Relaxed structures from a DFT study of Pb on B's site in BP (F-43m)

They can include metastable forms and reference structures, such as a clean host or a free molecule. Learned potentials proposed many of the starting structures, and made any amorphous part.

A periodic cell (B26P27Pb, charge +1), relaxed in r2SCAN with forces of up to 0.33 eV/Å left:
54
Lattice="-6.8043 0 6.8043 0 6.8043 6.8043 -6.8043 6.8043 0" pbc="T T T"
B -2.308 2.313 0.022
B -4.495 4.494 0.022
B -2.299 0.017 2.312
B -4.535 2.268 2.283
B -0.018 2.305 2.312
B -6.786 4.502 2.312
B -2.268 4.539 2.283
B -4.504 6.79 2.312
P -3.402 3.403 3.406
P -5.671 5.672 3.412
P -7.937 7.939 3.412
B -6.806 2.317 4.501
B -9.066 4.544 4.541
B -4.532 4.536 4.548
B -11.294 6.799 4.498
B -6.804 6.805 4.548
B -2.313 6.812 4.499
B -9.076 9.075 4.548
B -4.542 9.066 4.542
B -6.801 11.293 4.501
P -5.675 3.411 5.675
P -7.937 5.673 5.67
P -3.404 5.678 5.675
P -10.204 7.933 5.675
P -5.67 7.937 5.67
P -7.932 10.2 5.675
B -4.499 2.31 6.81
B -6.805 4.544 6.811
B -9.068 6.804 6.811
B -4.539 6.807 6.811
B -6.802 9.067 6.811
B -9.107 11.301 6.81
P -7.936 3.414 7.937
P -10.2 5.674 7.936
P -5.671 5.674 7.934
P -7.936 7.936 7.934
P -3.408 7.937 7.936
P -10.206 10.208 7.913
P -5.671 10.197 7.937
P -12.287 8.136 8.153
P -8.124 12.279 8.153
B -4.537 4.541 9.068
B -6.804 6.806 9.073
B -9.071 9.07 9.068
P -7.931 5.678 10.203
P -10.211 7.927 10.194
P -5.676 7.932 10.203
P -12.482 10.203 10.195
P -7.929 10.212 10.195
P -10.2 12.488 10.194
P -8.184 8.194 12.249
P -12.227 12.221 12.248
P -10.206 10.207 12.471
Pb -6.802 6.806 13.54

A periodic cell (B26P27Pb, charge -1), relaxed in r2SCAN with forces of up to 0.18 eV/Å left:
54
Lattice="-6.8043 0 6.8043 0 6.8043 6.8043 -6.8043 6.8043 0" pbc="T T T"
B -4.493 4.504 0.016
B -2.286 0.022 2.302
B -4.53 2.271 2.27
B -0.009 2.311 2.301
B -6.776 4.515 2.3
B -4.502 6.801 2.302
P -3.394 3.412 3.396
P -5.657 5.678 3.384
P -7.934 7.949 3.384
B -6.792 2.332 4.491
B -4.527 4.544 4.544
B -9.051 4.558 4.545
B -11.283 6.809 4.492
B -6.796 6.814 4.53
B -9.065 9.083 4.544
B -4.541 9.07 4.544
P -5.658 3.414 5.667
P -7.931 5.68 5.662
P -3.393 5.679 5.666
P -10.2 7.948 5.667
P -5.661 7.947 5.662
P -7.933 10.213 5.667
B -9.101 2.321 6.822
B -6.793 4.548 6.804
B -9.063 6.816 6.804
B -4.529 6.811 6.804
B -11.297 9.121 6.813
B -6.798 9.079 6.804
B -9.099 11.31 6.812
P -7.932 3.41 7.93
P -10.204 5.681 7.93
P -5.656 5.677 7.926
P -3.387 7.946 7.929
P -7.936 7.951 7.926
P -10.197 10.215 7.911
P -5.66 10.217 7.931
P -12.257 8.166 8.152
P -8.139 12.264 8.152
B -9.061 4.552 9.074
B -6.796 6.814 9.065
B -9.064 9.085 9.075
B -11.331 11.347 9.074
P -7.932 5.68 10.196
P -10.212 7.937 10.193
P -5.66 7.947 10.196
P -12.474 10.205 10.194
P -7.921 10.229 10.193
P -10.185 12.495 10.194
B -9.115 6.816 11.295
B -13.602 11.297 11.297
P -8.215 8.239 12.187
P -12.194 12.205 12.201
P -10.199 10.217 12.464
Pb -6.809 6.825 13.508

A periodic cell (B26P27Pb, atomic moments summing to 0.3 μB), relaxed in r2SCAN with forces of up to 0.36 eV/Å left:
54
Lattice="-6.8043 0 6.8043 0 6.8043 6.8043 -6.8043 6.8043 0" pbc="T T T"
B -2.305 2.312 0.025
B -4.498 4.495 0.025
B -2.296 0.016 2.311
B -4.537 2.265 2.28
B -0.019 2.302 2.311
B -6.784 4.504 2.311
B -2.266 4.541 2.28
B -4.507 6.79 2.311
P -3.402 3.403 3.405
P -5.668 5.671 3.403
P -7.939 7.939 3.403
B -6.802 2.32 4.501
B -9.063 4.546 4.548
B -11.292 6.801 4.5
B -6.804 6.805 4.544
B -2.315 6.809 4.5
B -4.545 9.064 4.548
B -6.805 11.29 4.501
B -4.533 4.536 4.55
B -9.074 9.074 4.55
P -5.671 3.408 5.675
P -7.937 5.673 5.671
P -3.402 5.674 5.675
P -10.205 7.937 5.675
P -5.67 7.938 5.671
P -7.937 10.202 5.675
B -6.803 4.542 6.813
B -9.07 6.806 6.813
B -4.538 6.805 6.812
B -11.304 9.114 6.815
B -6.804 9.069 6.813
B -9.107 11.301 6.815
P -7.938 3.407 7.938
P -10.206 5.673 7.937
P -5.667 5.671 7.935
P -7.94 7.94 7.935
P -3.402 7.937 7.937
P -10.206 10.208 7.917
P -5.67 10.203 7.938
P -12.273 8.15 8.159
P -8.138 12.266 8.159
B -6.804 6.806 9.074
B -9.072 9.073 9.076
B -11.34 11.342 9.076
P -7.935 5.675 10.204
P -10.216 7.927 10.198
P -5.672 7.936 10.204
P -12.483 10.199 10.199
P -7.929 10.216 10.199
P -10.196 12.488 10.198
P -8.203 8.213 12.222
P -12.208 12.202 12.222
P -10.206 10.207 12.473
Pb -6.804 6.806 13.517

A periodic cell (B63P64Pb, atomic moments summing to 0.3 μB), relaxed in r2SCAN:
128
Lattice="-9.0723 0 9.0723 0 9.0723 9.0723 -9.0723 9.0723 0" pbc="T T T"
B -4.538 4.535 0.002
B -6.745 6.743 0.001
B -2.268 4.536 2.266
B -9.069 6.744 2.325
B -4.534 6.802 2.267
B -6.747 9.066 2.323
B -9.071 11.396 2.325
P -3.401 3.402 3.4
P -5.671 5.672 3.4
P -7.94 7.94 3.407
P -10.207 10.208 3.406
B -4.535 0.005 4.534
B -9.068 4.535 4.532
B -4.535 4.533 4.535
B -0.004 4.535 4.535
B -11.342 6.802 4.538
B -6.803 6.802 4.537
B -2.268 6.801 4.533
B -9.073 9.072 4.541
B -4.536 9.067 4.534
B -11.341 11.339 4.538
B -6.803 11.34 4.539
P -5.671 3.402 5.669
P -7.939 5.673 5.67
P -3.401 5.671 5.67
P -10.209 7.938 5.671
P -5.671 7.941 5.669
P -12.472 10.209 5.67
P -7.938 10.21 5.671
P -10.206 12.474 5.67
B -0.001 6.743 6.743
B -2.325 9.067 6.745
B -11.341 4.54 6.801
B -6.804 4.536 6.803
B -2.269 4.531 6.801
B -13.604 6.802 6.8
B -9.072 6.804 6.803
B -4.538 6.802 6.802
B -11.339 9.071 6.803
B -6.805 9.071 6.804
B -13.605 11.339 6.802
B -9.072 11.338 6.804
B -4.541 11.34 6.801
B -6.804 13.601 6.801
P -7.939 3.41 7.937
P -10.208 5.675 7.934
P -5.673 5.673 7.937
P -12.471 7.938 7.933
P -7.939 7.94 7.936
P -3.409 7.94 7.938
P -14.737 10.208 7.935
P -10.207 10.207 7.935
P -5.673 10.21 7.936
P -12.472 12.474 7.936
P -7.937 12.473 7.934
P -10.207 14.738 7.936
Pb -9.072 0.003 9.068
B -9.072 4.542 9.07
B -4.534 4.534 9.066
B -2.327 6.742 9.069
B -11.339 6.804 9.07
B -6.806 6.804 9.07
B -13.602 9.071 9.069
B -9.072 9.071 9.07
B -4.542 9.071 9.072
B -11.338 11.338 9.069
B -6.806 11.338 9.071
B -15.817 11.397 9.072
B -2.327 11.396 9.069
B -9.072 13.602 9.07
P -10.206 3.41 10.203
P -12.472 5.673 10.203
P -7.937 5.676 10.205
P -14.735 7.94 10.202
P -10.206 7.94 10.203
P -5.674 7.939 10.206
P -12.471 10.209 10.204
P -7.938 10.207 10.204
P -3.408 10.208 10.205
P -14.712 12.507 10.199
P -10.208 12.473 10.205
P -5.672 12.474 10.204
P -12.505 14.714 10.2
P -7.938 14.738 10.204
P -16.768 10.446 10.447
P -10.446 16.77 10.444
B -6.804 4.54 11.338
B -9.072 6.804 11.337
B -4.541 6.802 11.339
B -11.339 9.07 11.337
B -6.805 9.071 11.337
B -13.603 11.34 11.338
B -9.071 11.338 11.337
B -4.538 11.34 11.339
B -11.341 13.601 11.338
B -6.803 13.604 11.34
B -2.328 9.069 11.399
P -10.206 5.673 12.47
P -12.473 7.94 12.471
P -7.936 7.939 12.468
P -14.712 10.205 12.502
P -10.207 10.209 12.468
P -5.673 10.209 12.469
P -17.015 12.507 12.502
P -12.473 12.476 12.471
P -7.938 12.474 12.47
P -14.746 14.748 12.469
P -10.204 14.714 12.502
P -12.506 17.018 12.503
B -6.803 6.802 13.601
B -9.07 9.071 13.6
B -11.34 11.34 13.601
B -6.803 11.34 13.604
B -13.609 13.609 13.606
P -10.205 7.94 14.732
P -12.505 10.205 14.709
P -7.937 10.208 14.733
P -14.744 12.476 14.741
P -10.202 12.508 14.709
P -17.014 14.714 14.709
P -12.472 14.748 14.742
P -14.711 17.018 14.708
B -6.743 9.069 15.814
B -9.072 11.397 15.815
P -10.451 10.449 16.763
P -16.77 16.77 16.767
P -12.505 12.508 17.012
P -14.712 14.714 17.011

A periodic cell (B63P64Pb, charge +1), relaxed in r2SCAN with forces of up to 0.22 eV/Å left:
128
Lattice="-9.0723 0 9.0723 0 9.0723 9.0723 -9.0723 9.0723 0" pbc="T T T"
B -2.329 2.329 -0.001
B -4.536 4.536 0.003
B -4.54 2.272 2.268
B -0.002 2.328 2.324
B -6.803 4.535 2.267
B -2.272 4.54 2.268
B -4.534 6.803 2.267
P -3.403 3.402 3.4
P -5.67 5.67 3.4
P -7.941 7.94 3.411
P -10.206 10.205 3.412
B -4.536 0.006 4.533
B -6.802 2.272 4.53
B -2.271 2.271 4.536
B -9.066 4.537 4.534
B -4.536 4.537 4.534
B -0.006 4.536 4.532
B -11.341 6.804 4.539
B -6.803 6.803 4.535
B -2.271 6.803 4.531
B -9.073 9.073 4.542
B -4.537 9.067 4.533
B -6.804 11.341 4.539
P -5.67 3.402 5.667
P -7.939 5.672 5.668
P -3.403 5.67 5.668
P -10.207 7.937 5.672
P -5.672 7.939 5.669
P -12.473 10.206 5.668
P -7.938 10.207 5.672
P -10.207 12.473 5.669
B -4.533 2.271 6.799
B -11.341 4.544 6.8
B -6.802 4.541 6.798
B -2.27 4.534 6.8
B -13.601 6.804 6.8
B -9.072 6.806 6.803
B -4.54 6.803 6.799
B -11.339 9.074 6.802
B -6.806 9.072 6.803
B -9.074 11.34 6.802
B -4.544 11.341 6.8
B -6.804 13.601 6.8
P -7.94 3.416 7.936
P -10.207 5.675 7.935
P -5.671 5.671 7.937
P -12.47 7.937 7.934
P -7.939 7.939 7.937
P -3.415 7.94 7.937
P -14.729 10.204 7.936
P -10.206 10.206 7.936
P -5.675 10.207 7.935
P -12.473 12.473 7.936
P -7.937 12.469 7.934
P -10.204 14.73 7.937
B -6.745 2.328 9.067
B -9.072 4.546 9.069
B -4.537 4.536 9.064
B -2.328 6.745 9.069
B -11.339 6.806 9.07
B -6.806 6.806 9.069
B -13.599 9.073 9.068
B -9.073 9.073 9.07
B -4.546 9.073 9.07
B -11.34 11.34 9.069
B -6.806 11.34 9.071
B -9.073 13.599 9.069
Pb -9.069 18.128 9.07
P -10.205 3.416 10.202
P -12.474 5.671 10.203
P -7.938 5.674 10.204
P -14.73 7.94 10.201
P -10.206 7.938 10.204
P -5.675 7.937 10.204
P -12.47 10.206 10.204
P -7.939 10.206 10.204
P -3.416 10.205 10.202
P -14.709 12.507 10.2
P -10.207 12.469 10.204
P -5.672 12.473 10.203
P -12.508 14.708 10.2
P -7.941 14.73 10.201
P -16.788 10.432 10.426
P -10.434 16.785 10.43
B -6.804 4.543 11.338
B -9.073 6.806 11.336
B -4.543 6.804 11.337
B -11.34 9.072 11.336
B -6.805 9.074 11.336
B -13.602 11.341 11.338
B -9.071 11.34 11.336
B -11.341 13.602 11.338
B -15.817 9.073 11.396
B -2.329 9.074 11.397
B -9.073 15.817 11.396
P -10.206 5.671 12.471
P -12.473 7.939 12.471
P -7.937 7.937 12.467
P -14.709 10.203 12.505
P -10.207 10.206 12.467
P -5.671 10.206 12.471
P -17.013 12.507 12.505
P -12.474 12.474 12.47
P -7.939 12.473 12.47
P -14.743 14.742 12.47
P -10.204 14.708 12.505
P -12.508 17.012 12.505
B -6.804 6.804 13.598
B -9.072 9.073 13.596
B -11.341 11.341 13.598
B -13.608 13.609 13.605
P -10.204 7.94 14.727
P -12.509 10.203 14.705
P -7.939 10.204 14.726
P -14.743 12.473 14.739
P -10.204 12.508 14.705
P -17.012 14.707 14.704
P -12.474 14.743 14.739
P -14.708 17.012 14.704
B -9.072 6.744 15.812
B -11.401 9.072 15.813
B -6.743 9.074 15.812
B -9.071 11.401 15.813
P -10.433 10.434 16.782
P -16.779 16.78 16.775
P -12.508 12.508 17.01
P -14.708 14.707 17.009
B -15.816 15.816 18.141

A periodic cell (B26P27Pb, charge +1), relaxed in HSE06:
54
Lattice="-6.8043 0 6.8043 0 6.8043 6.8043 -6.8043 6.8043 0" pbc="T T T"
B -2.307 2.312 0.02
B -4.496 4.494 0.02
B -2.3 0.016 2.312
B -4.535 2.268 2.282
B -0.017 2.305 2.312
B -6.786 4.502 2.312
B -2.268 4.538 2.282
B -4.503 6.791 2.312
P -3.401 3.403 3.406
P -5.671 5.673 3.413
P -7.937 7.938 3.413
B -6.805 2.316 4.501
B -9.067 4.544 4.541
B -4.532 4.536 4.548
B -11.295 6.8 4.499
B -6.804 6.805 4.548
B -2.312 6.811 4.499
B -9.075 9.075 4.548
B -4.541 9.067 4.541
B -6.802 11.295 4.501
P -5.675 3.411 5.675
P -7.937 5.673 5.669
P -3.404 5.678 5.675
P -10.203 7.933 5.675
P -5.67 7.937 5.669
P -7.932 10.2 5.675
B -4.5 2.31 6.81
B -6.805 4.545 6.811
B -9.068 6.804 6.811
B -4.54 6.807 6.811
B -6.802 9.066 6.811
B -9.108 11.301 6.81
P -7.936 3.414 7.936
P -10.199 5.674 7.935
P -5.671 5.674 7.933
P -7.936 7.937 7.933
P -3.408 7.937 7.935
P -10.206 10.208 7.914
P -5.671 10.196 7.936
P -12.29 8.132 8.148
P -8.122 12.283 8.148
B -4.537 4.541 9.068
B -6.804 6.805 9.072
B -9.07 9.07 9.068
P -7.931 5.678 10.202
P -10.21 7.928 10.195
P -5.676 7.932 10.202
P -12.482 10.204 10.195
P -7.929 10.211 10.196
P -10.202 12.487 10.195
P -8.175 8.185 12.255
P -12.236 12.23 12.255
P -10.206 10.207 12.471
Pb -6.803 6.806 13.546

A periodic cell (B26P27Pb, net moment 1 μB), relaxed in HSE06 with forces of up to 0.14 eV/Å left:
54
Lattice="-6.8043 0 6.8043 0 6.8043 6.8043 -6.8043 6.8043 0" pbc="T T T"
B -2.304 2.311 0.023
B -4.498 4.495 0.023
B -2.296 0.014 2.311
B -4.536 2.265 2.279
B -0.017 2.302 2.31
B -6.786 4.504 2.31
B -2.267 4.541 2.279
B -4.507 6.792 2.311
P -3.401 3.403 3.405
P -5.668 5.672 3.402
P -7.939 7.939 3.402
B -6.802 2.319 4.501
B -9.063 4.545 4.547
B -4.534 4.537 4.549
B -11.293 6.801 4.5
B -6.804 6.806 4.543
B -2.315 6.809 4.5
B -9.073 9.074 4.549
B -4.544 9.065 4.547
B -6.805 11.292 4.501
P -5.671 3.409 5.675
P -7.938 5.673 5.669
P -3.403 5.674 5.675
P -10.204 7.937 5.675
P -5.669 7.938 5.669
P -7.937 10.201 5.675
B -6.803 4.543 6.812
B -9.068 6.806 6.812
B -4.539 6.805 6.812
B -11.304 9.114 6.816
B -6.804 9.068 6.812
B -9.107 11.301 6.816
P -7.937 3.408 7.937
P -10.206 5.674 7.936
P -5.666 5.67 7.935
P -7.941 7.941 7.935
P -3.402 7.936 7.936
P -10.206 10.208 7.918
P -5.67 10.203 7.937
P -12.276 8.146 8.153
P -8.135 12.269 8.153
B -6.804 6.805 9.072
B -9.072 9.074 9.078
B -11.339 11.341 9.078
P -7.935 5.675 10.202
P -10.215 7.928 10.199
P -5.672 7.935 10.202
P -12.483 10.199 10.199
P -7.929 10.216 10.199
P -10.197 12.487 10.199
P -8.192 8.2 12.232
P -12.22 12.215 12.232
P -10.206 10.208 12.472
Pb -6.804 6.805 13.537

A periodic cell (B26P27Pb, charge -1), relaxed in HSE06 with forces of up to 0.47 eV/Å left:
54
Lattice="-6.8043 0 6.8043 0 6.8043 6.8043 -6.8043 6.8043 0" pbc="T T T"
B -4.493 4.504 0.018
B -2.286 0.023 2.302
B -4.53 2.271 2.268
B -0.012 2.308 2.3
B -6.774 4.516 2.301
B -4.504 6.799 2.301
P -3.394 3.412 3.396
P -5.658 5.68 3.386
P -7.933 7.948 3.385
B -6.79 2.332 4.491
B -4.527 4.545 4.543
B -9.053 4.557 4.543
B -11.284 6.811 4.492
B -6.796 6.814 4.532
B -9.064 9.082 4.543
B -4.54 9.072 4.543
P -5.659 3.417 5.668
P -7.932 5.68 5.659
P -3.395 5.679 5.667
P -10.197 7.948 5.667
P -5.661 7.948 5.658
P -7.932 10.211 5.668
B -9.101 2.321 6.823
B -4.494 2.315 6.811
B -6.794 4.552 6.804
B -9.06 6.817 6.804
B -4.532 6.811 6.804
B -6.798 9.076 6.805
B -9.097 11.311 6.812
P -7.93 3.412 7.929
P -10.203 5.683 7.928
P -5.653 5.673 7.928
P -3.389 7.944 7.927
P -7.939 7.954 7.928
P -10.198 10.216 7.909
P -5.661 10.215 7.929
P -12.257 8.166 8.151
P -8.139 12.264 8.153
B -9.062 4.552 9.073
B -6.796 6.814 9.062
B -9.068 9.088 9.078
B -11.329 11.344 9.078
P -7.931 5.682 10.193
P -10.214 7.936 10.191
P -5.661 7.946 10.193
P -12.477 10.203 10.192
P -7.92 10.23 10.192
P -10.185 12.496 10.193
B -9.115 6.815 11.295
B -13.604 11.299 11.297
P -8.216 8.241 12.185
P -12.193 12.205 12.201
P -10.199 10.217 12.463
Pb -6.798 6.819 13.536

A periodic cell (B26P27Pb, charge +1), relaxed in DD-RSH-CAM with forces of up to 0.44 eV/Å left:
54
Lattice="-6.8043 0 6.8043 0 6.8043 6.8043 -6.8043 6.8043 0" pbc="T T T"
B -2.307 2.312 0.023
B -4.496 4.494 0.023
B -2.298 0.017 2.311
B -4.535 2.268 2.283
B -0.019 2.303 2.311
B -6.784 4.503 2.311
B -2.268 4.538 2.283
B -4.505 6.789 2.312
P -3.402 3.403 3.407
P -5.671 5.673 3.413
P -7.936 7.938 3.413
B -6.805 2.316 4.503
B -9.067 4.543 4.54
B -4.532 4.536 4.549
B -11.296 6.799 4.5
B -6.803 6.806 4.549
B -2.311 6.811 4.5
B -9.076 9.074 4.549
B -4.54 9.068 4.54
B -6.802 11.295 4.503
P -5.676 3.411 5.675
P -7.938 5.673 5.668
P -3.404 5.678 5.675
P -10.204 7.932 5.675
P -5.669 7.938 5.668
P -7.931 10.199 5.675
B -4.502 2.308 6.811
B -6.806 4.546 6.811
B -9.067 6.804 6.811
B -4.54 6.807 6.811
B -6.802 9.065 6.811
B -9.105 11.303 6.811
P -7.936 3.415 7.936
P -10.198 5.674 7.935
P -5.67 5.673 7.934
P -7.937 7.937 7.934
P -3.409 7.936 7.935
P -10.206 10.208 7.909
P -5.672 10.195 7.936
P -12.297 8.126 8.145
P -8.114 12.29 8.144
B -4.535 4.539 9.069
B -6.804 6.805 9.071
B -9.072 9.072 9.069
P -7.931 5.679 10.202
P -10.21 7.924 10.194
P -5.677 7.932 10.202
P -12.485 10.204 10.194
P -7.926 10.211 10.194
P -10.201 12.491 10.194
P -8.177 8.187 12.255
P -12.234 12.228 12.255
P -10.206 10.207 12.473
Pb -6.804 6.805 13.549

A periodic cell (B26P27Pb, net moment 1 μB), relaxed in DD-RSH-CAM:
54
Lattice="-6.8043 0 6.8043 0 6.8043 6.8043 -6.8043 6.8043 0" pbc="T T T"
B -2.305 2.312 0.024
B -4.498 4.495 0.025
B -2.296 0.016 2.312
B -4.536 2.265 2.28
B -0.019 2.303 2.311
B -6.784 4.504 2.311
B -2.267 4.541 2.28
B -4.507 6.791 2.312
P -3.401 3.403 3.405
P -5.668 5.672 3.403
P -7.939 7.939 3.403
B -6.802 2.32 4.501
B -9.063 4.546 4.548
B -11.292 6.801 4.5
B -6.804 6.806 4.544
B -2.315 6.809 4.5
B -4.544 9.065 4.548
B -6.805 11.291 4.501
B -4.533 4.537 4.55
B -9.074 9.074 4.55
P -5.671 3.41 5.675
P -7.938 5.673 5.668
P -3.403 5.674 5.675
P -10.204 7.936 5.675
P -5.669 7.938 5.669
P -7.936 10.201 5.675
B -6.804 4.544 6.812
B -9.068 6.806 6.812
B -4.539 6.805 6.812
B -11.305 9.114 6.815
B -6.804 9.067 6.812
B -9.107 11.302 6.815
P -7.937 3.409 7.936
P -10.205 5.674 7.935
P -5.666 5.67 7.935
P -7.941 7.941 7.935
P -3.402 7.936 7.935
P -10.206 10.208 7.915
P -5.67 10.202 7.936
P -12.277 8.147 8.155
P -8.135 12.269 8.155
B -6.804 6.805 9.072
B -9.073 9.074 9.078
B -11.339 11.341 9.078
P -7.935 5.676 10.202
P -10.215 7.927 10.198
P -5.673 7.935 10.202
P -12.483 10.199 10.198
P -7.929 10.216 10.198
P -10.197 12.488 10.198
P -8.196 8.206 12.228
P -12.215 12.209 12.228
P -10.206 10.208 12.472
Pb -6.803 6.805 13.534

A periodic cell (B26P27Pb, charge -1), relaxed in DD-RSH-CAM with forces of up to 0.46 eV/Å left:
54
Lattice="-6.8043 0 6.8043 0 6.8043 6.8043 -6.8043 6.8043 0" pbc="T T T"
B -4.492 4.503 0.019
B -2.286 0.025 2.303
B -4.529 2.271 2.27
B -0.014 2.31 2.302
B -6.772 4.514 2.302
B -4.503 6.797 2.302
P -3.393 3.412 3.396
P -5.658 5.68 3.387
P -7.933 7.947 3.386
B -6.79 2.333 4.491
B -4.527 4.545 4.544
B -9.052 4.557 4.544
B -11.284 6.811 4.493
B -6.796 6.814 4.533
B -9.064 9.082 4.544
B -4.541 9.071 4.544
P -5.659 3.418 5.668
P -7.932 5.68 5.658
P -3.396 5.68 5.667
P -10.196 7.948 5.667
P -5.66 7.948 5.658
P -7.932 10.21 5.668
B -9.102 2.322 6.823
B -4.495 2.315 6.811
B -6.794 4.552 6.804
B -9.06 6.817 6.804
B -4.533 6.811 6.804
B -6.798 9.076 6.805
B -9.097 11.312 6.811
P -7.931 3.414 7.928
P -10.202 5.683 7.927
P -5.653 5.673 7.928
P -3.39 7.944 7.926
P -7.94 7.954 7.928
P -10.198 10.216 7.906
P -5.661 10.214 7.928
P -12.257 8.167 8.155
P -8.14 12.262 8.156
B -9.062 4.552 9.074
B -6.796 6.814 9.061
B -9.068 9.088 9.078
B -11.328 11.344 9.078
P -7.93 5.682 10.192
P -10.214 7.936 10.19
P -5.661 7.946 10.192
P -12.476 10.204 10.192
P -7.921 10.23 10.191
P -10.185 12.496 10.192
B -9.115 6.815 11.295
B -13.604 11.297 11.297
P -8.219 8.245 12.183
P -12.19 12.201 12.198
P -10.2 10.217 12.462
Pb -6.798 6.819 13.534
